Computed values

HfZr$_{3}$Se$_{8}$ (C2/m), -1.2% strain applied along the [100] axis | GGA-PBEsol | average volume per atom 24.6 A^3/atom
TaNiSi (F$\bar{4}$3m) | AM05 | average volume per atom 14.7 A^3/atom
Ni$_{4}$SiGe$_{3}$ (Pm), under 6 GPa | PET-OMAD-S (machine-learned potential) | average volume per atom 12.3 A^3/atom
zincblende InP | AM05 | average volume per atom 25.8 A^3/atom [experimental value: volume = 25.27 Å³/atom (diffraction)]
BaSnO2 (P4mm) | GGA-PBE | average volume per atom 19.4 A^3/atom
SbGaNP (Pm) | MACE-MPA-0 (machine-learned potential) | average volume per atom 18.9 A^3/atom
Ru2CoSn (P42/mmc) | GGA-PBEsol | average volume per atom 14.2 A^3/atom
Ga$_{2}$AlN$_{3}$ (P3m1), under 3 GPa | GGA-PBE | average volume per atom 11.2 A^3/atom